Computed values

[DFT-LDA] Ni3Sn4 (space group C2/m): lattice constant a = 12.008 Å, lattice constant b = 3.984 Å, lattice constant c = 5.141 Å, cell angle β = 105.14 degrees [experiment: a = 12.214, b = 4.06, c = 5.219 Å (diffraction, on the paper's own axes)]
[DFT-LDA] rock-salt AgCl (space group Fm-3m): lattice constant a = 5.354 Å [experiment: a = 5.55 Å]
[PBE+D3] CsSbS2 (space group P21/c): lattice constant a = 7.569 Å, lattice constant b = 9.729 Å, lattice constant c = 7.154 Å, cell angle β = 102.57 degrees [experiment: a = 7.715, c = 7.059 Å (structure determination, on the paper's own axes)]
[DFT (PBEsol)] rhombohedral chromic fluoride (space group R-3c): lattice constant a = 4.973 Å, lattice constant c = 13.157 Å [experiment: a = 4.98, c = 13.22 Å (trigonal)]